r2SCAN+rVV10 run on PtPdSe4 [#14] finished: lowest optical-branch frequency at the BZ center (negative for an imaginary mode) = 12.06 cm⁻¹
optB88-vdW run on LiO [#189] finished: volume = 8 Å^3/atom; vs observed: LiO (P63/mmc): volume = 8.37 Å³/atom (diffraction)